DFT results

Calculations on orthorhombic Rb$_2$P$_3$ (Fmmm) with r²SCAN yield an average volume per atom of 32.2 A^3/atom. As measured, it has a volume of 31.77 Å³/atom (diffraction).

With r²SCAN+D3(BJ), we obtain for monoclinic ReMo$_3$S$_4$Te$_4$ (Pm) (at 2 GPa) an average volume per atom of 20.5 A^3/atom.